DFT results

## ordered Zn₀.₅Cd₀.₅O(110) slab in P4/mmm, d_slab = 6.9 Å
MACE-MPA-0 (machine-learned potential) results
surface energy: 0.4 J m-2

## Ni(111) slab in Fm3̄m, d_slab = 4.1 Å
PBE results
WF: 5.0 eV
measured: work function = 5.22 eV (fcc, single crystal, (111) face, thermionic emission)

## GeSi₂N₄ in P2₁/m
PBE results
theoretical Eg: 3.4 eV

## wurtzite CdSe(101̄0) slab in P6₃mc, d_slab = 3.7 Å
HSE06@PBE results
ionization potential (IP): 6.1 eV
measured: CdSe (P63mc): ionisation energy = 6.6 eV (photoemission threshold)

## β-Si₃N₄(0001) slab in P6₃/m, d_slab = 4.4 Å
r2SCAN results
remark: doubtful: it includes the strain energy of another functional's geometry
surface energy: 3.2 J m-2
measured: Si3N4 (phase not stated): mean surface energy = 1.8 J/m² (clean powder surface)

## BaCa₂PbO in P4/mmm
PBE results
ΔEf: -1.4 eV/atom

## Zr₂N in P4₂/mnm
PBEsol results
near-Fermi-level density of states (DOS, window half-width ≈ 0.2 eV): 0.522 states/eV per atom

## SrCa2F6 in Immm, (110) surface, 13.0 Å film
HSE06@PBE results
theoretical direct band gap: 8.542 eV

## Sb4Se3Te3 in Pm, sheet, 1 layer
PBE+D3(BJ) results
remark: doubtful
electron affinity: 4.6 eV

## ordered Ge₀.₈₇₅Si₀.₁₂₅ in P3m1, neutral missing Si atom (VSi), in the germanium-rich limit, using a cell of 32 atoms
PET-OMat-S (machine-learned potential) results
formation energy: 2.4 eV

## SnCuS₂ in P4mm, sheet, layer count 3
LDA results
theoretical Eg: 0.0 eV

## ordered W₀.₅Mo₀.₅Ge, (10-10) film, t ≈ 8 Å, outermost Ge atoms replaced with P
PBE results
WF: 4.6 eV

## LaCo₂B₂(100) slab in I4/mmm, d_slab = 3.6 Å
vdW-DF2 results
WF: 3.5 eV

## NbW₂S₄Se₂ in Cm, sheet, layer count 2
PBE+D3(BJ) results
theoretical Eg: 0.0 eV

## CaAgCoAs₂ in I4̄m2
SevenNet-l3i5 (machine-learned potential) results
remark: not the ground state
ΔEf: -0.3 eV/atom

## rucklidgeite (PbBi2Te4) in R-3m, neutral Bi vacancy, 28-atom cell
r2SCAN results
theoretical largest gap near EF: 0.917 eV
theoretical energy separation between the highest filled and lowest empty states: 0.000 eV
measured: PbBi2Te4 (R-3m): band gap = 0.23 eV (an indirect gap, at 17 K, by angle-resolved photoemission, on a single crystal)

## Si₃CGe₂ in I4̄m2, neutral missing Ge atom (VGe), 30-atom supercell, referenced to the pure elements
vdW-DF-cx results
remark: doubtful: it includes the strain energy of another functional's geometry
formation energy: -0.7 eV

## Sn₂PbSi in R3m
r2SCAN results
near-Fermi-level density of states (DOS, window half-width ≈ 0.2 eV): 0.089 states/eV per atom

## Bi₂Sb₂Se₃Te₃ in Cm
r2SCAN+D3(BJ) results
theoretical Eg: 0.9 eV

## HfSnO₄(010) slab in Cmmm, d_slab = 3.4 Å
PBEsol results
surface energy: 2.1 J m-2

## Al₈C₃Si₂Ge in Cm
SCAN results
near-Fermi-level density of states (DOS, window half-width ≈ 0.4 eV): 0.169 states/eV per atom

## Cu3Au-type TiZn₃(111) slab, d_slab = 8.9 Å
PET-MAD-S 1.6 (machine-learned potential) results
surface energy: 1.6 J m-2

## zinc-blende AlAs, Si replacing As (SiAs), substituted fraction x = 1/27
PBE results
remark: doubtful
net spin magnetization integrated over the cell: 0.231 μB
maximum site-projected spin moment: 0.024 μB

## Hf₂Zr₂NbN₅ in R3m, O replacing N (ON) (next to 3 Hf and 3 Nb), substituted fraction x = 1/20
PBE results
near-Fermi-level density of states (DOS, window half-width ≈ 0.4 eV): 0.325 states/eV per atom

## D019 Ti₃Ga
r2SCAN results
near-Fermi-level density of states (DOS, window half-width ≈ 0.4 eV): 0.869 states/eV per atom

## α-PbO2-type GeO₂ in Pbcn, neutral H interstitial defect (Hᵢ), in the germanium-rich limit, using a cell of 24 atoms
PBE+D3(BJ) results
remark: doubtful: it includes the strain energy of another functional's geometry
formation energy: 1.5 eV

## WSiO₄ in I4̄m2, Sb replacing W (SbW), substituted fraction x = 1/4
PBE results
remark: doubtful
maximum site-projected spin moment: 0.287 μB

## α-Ti(112̄0) slab, d_slab = 7.2 Å
spline MEAM (force field) results
surface energy: 1.7 J m-2
measured: Ti (P63/mmc): mean surface energy = 1.7 J/m²

## D022 TiAl3 in I4/mmm, Hg substituting for Al (site 2 of 2), 1 in 27
SCAN results
remark: doubtful: it includes the strain energy of another functional's geometry
ΔE_sub: 0.6 eV

## W₂Mo(110) slab in Cmme, d_slab = 5.1 Å
r2SCAN results
WF: 4.3 eV

## Cd₂ZnSeTe₂(010) slab in Imm2, d_slab = 4.3 Å
PBEsol results
electron affinity: 3.6 eV

## YLu3Ni4Sb4 in P-43m
PBEsol results
remark: doubtful: the gap is so narrow that the bands may be inverted
CBM effective mass: 0.71 mₑ